Computed values

formula  space group  system  theory  result  expt.
wurtzite lanthanum mononitride  P63mc  -  the RPA on a second structure type (on r²SCAN's orbitals)  relative energy of the rock-salt form by the RPA -57 meV per atom  -
ordered Hf0.5Zr0.5O2  I41md  NM calculation  DFT-r2SCAN  formation energy -3.72 eV per atom  -
ω-zirconium  P6/mmm  -  DFT-r2SCAN  volume 23.1 Å³ per atom  Zr (Im-3m): volume 23.72 Å³/atom (diffraction)
SrMg2N2  P-3m1  -  diffusion Monte Carlo on cohesion (with LDA's fixed nodes)  cohesive energy by diffusion Monte Carlo 3.72 eV per atom  -
CaLa2Bi2  Pnma  NM calculation  DFT-r2SCAN  density 6.66 g/cm³; cohesive energy 3.87 eV/atom; states at Fermi level 1.113 per eV per atom  -
CaCu3Ge4O12  Im-3  transition: Curie  HSE06 fit to orders, Monte Carlo  Curie temperature by the fit to orders in HSE06 5 K  Curie temperature 11.9 K (give or take 0.6, by Kouvel–Fisher analysis of magnetisation, on a polycrystal)
(0001) tellurium disulfide surface  R-3m  -  r²SCAN+rVV10  ionization energy 6.15 eV  -
manganese monogermanide  P63/mmc  -  DFT-r2SCAN  shear modulus 42 GPa; Young's modulus 110 GPa  -
K2NaYF6  Fm-3m  -  AFQMC on the volume (with the RPA's size correction)  volume by AFQMC 16.59 Å³ per atom; correction by AFQMC to the volume -0.2 %  -
Ca3Mo2O7  Cmc21  -  DFT-HSE06  largest atomic moment 0.98 μB; magnetisation 0.00 T; lead of parallel spins over the best other order -81 meV per magnetic atom  -
(-111) TiV5 surface  P-1  -  DFT-PBEsol  work function 4.82 eV  -
ThSi  Pnma  -  DFT-r2SCAN  density 8.86 g/cm³; energy above competing phases -29 meV/atom; cohesive energy 6.02 eV/atom; states at Fermi level 0.55 per eV per atom  density 9.03 g/cm³ (orthorhombic, theoretical density)